Within PET-MAD-S 1.6 (machine-learned potential), Ca3N2 [P-3m1] is found to have a volume of 17.3 Å³ per atom. Within B3PW91, SrMg2AsBi [P3m1] is found to have a calculated smallest direct gap of 1.497 eV. Within HSE06, B5N3PAs [Imm2] (at 6 GPa) is found to have a calculated band gap of 1.24 eV. Within AM05, Fe6TlGe [P4/mmm] (remark: doubtful: it includes the strain energy of another functional's geometry) is found to have a formation energy of 0.15 eV per atom. Li2O [Pnma] (+0.8% uniaxial strain along [100]) was studied in PBEsol, where its energy relative to the unstrained cell equals 0.248 meV/atom and its uniaxial stress, positive in tension equals 1.372 GPa. ScYAlN3 [P-3m1] was studied in LDA, where its volume equals 11.0 Å³ per atom. In5Sb3As2 [C2] was studied in HSE06 (remark: doubtful: the gap is so narrow that the bands may be inverted), where its mean electron effective mass equals 0.02 electron masses. Within PBEsol+DMFT, Ni2CuSn [I4/mmm] is found to have a largest lasting moment of a d shell in the paramagnet of 0.068 μB, a largest instantaneous moment of a d shell of 0.949 μB and a mass enhancement of the quasiparticles of 1.338. Cu3MoN4 [Pmn21] was studied in LDA (remark: doubtful: it includes the strain energy of another functional's geometry), where its formation energy equals 0.08 eV per atom. Within optB86b-vdW, Y6Ag3AuIn2 [I4mm] is found to have a calculated band gap of 0.00 eV. Cu3TaS2Te2 [Cmm2] (at 4 GPa) was studied in PBEsol (remark: without LO-TO splitting), where its highest zone-center phonon frequency equals 400 cm⁻¹. Ba2Bi2O5 [P2_1/c] was studied in r2SCAN, where its volume equals 18.9 Å³ per atom. BeHgMg2S4 [R3m] was studied in r²SCAN+rVV10+SOC, where its volume equals 21.0 Å³ per atom. Within PET-OMat-S (machine-learned potential), CoNi2Cu [P4/mmm] is found to have a volume of 11.0 Å³ per atom. Hf2Pt2ZnHg [C2/m] (-0.8% biaxial strain in the (001) plane) was studied in PBEsol (remark: without LO-TO splitting), where its highest zone-center phonon frequency equals 202 cm⁻¹. Within rVV10, Nb3VS10 [Pm] (remark: doubtful: the gap is so narrow that the bands may be inverted) is found to have a hole mass (harmonic mean over directions) of 0.339 m_e. BaCu2GeS4 [P3_121] was studied in revPBE0, where its calculated smallest direct gap equals 3.223 eV. In the lab, BaCu2GeS4 (P3121) shows a band gap of 2.49 eV (UV-vis diffuse reflectance). RhCu2In [P4/mmm] was studied in PBEsol, where its elastic constant C13 equals 125.9 GPa, its elastic constant C33 equals 217.2 GPa, its elastic constant C44 equals 86.52 GPa, its Drude plasma energy (mean over directions) equals 4.722 eV, its Drude plasma energy (in the basal plane) equals 5.157 eV and its Drude plasma energy (along c) equals 3.700 eV. Within HISS, Ta3Se2 [I4/mmm] is found to have a density of states within about 0.4 eV of the Fermi level of 0.384 states/eV per atom. Within r2SCAN, In3AlN3As [Cm] (remark: without LO-TO splitting) is found to have a highest zone-center phonon frequency of 649 cm⁻¹. Within PET-MAD-S 1.6+D3(BJ) (machine-learned potential), ZrSnSSe3 [P3m1] (at 1.5 GPa) (remark: without LO-TO splitting) is found to have a highest zone-center phonon frequency of 308 cm⁻¹. Zn2Sn2P3As [C2] was studied in LDA, where its calculated band gap equals 0.73 eV. Within PBEsol, BaSnO3 [R-3c] (remark: doubtful: the cell may not be fully relaxed) is found to have a mean distance to the nearest neighbour of 2.228 Å and a mean distance from Ba to its 3 nearest neighbours of 2.897 Å. Within r²SCAN+D3(BJ), CdI2-type SnSe2 (remark: doubtful) is found to have a lattice thermal conductivity along the c axis at 300 K of 1.466 W/(m K). As measured, SnSe2 (P-3m1) has a thermal conductivity of 0.9 W/(m K) (single crystal, along c, 300 K, laser flash). Within HSE06, ScZn2 [P-3m1] is found to have a bulk modulus of 78 GPa. VW [R-3m] (4 + 4 superlattice) was studied in r2SCAN, where its density equals 13.34 g/cm³, its mean distance to the nearest neighbour equals 2.558 Å, its lattice constant a equals 4.388 Å, its lattice constant c equals 21.03 Å, its mean distance from W to its 8 nearest neighbours equals 2.683 Å and its mean distance from V to its 8 nearest neighbours equals 2.653 Å. SbInSe2Te [Cm] was studied in rVV10, where its volume equals 29.4 Å³ per atom. Pb5Se3Te2 [C2/m] was studied in r2SCAN, where its volume equals 31.6 Å³ per atom. Within mBJ, BeS [P4_2/mnm] is found to have a calculated smallest direct gap of 5.083 eV. Within r2SCAN, Sc4SnN2S [P-6m2] is found to have a formation energy of -1.79 eV per atom. Within HISS, Ca2Pb3O8 [C2/m] (at 15 GPa) is found to have a calculated smallest direct gap of 3.781 eV. Within PBEsol, Li2RbPS4 [I-42m] is found to have a static dielectric constant of 7.5.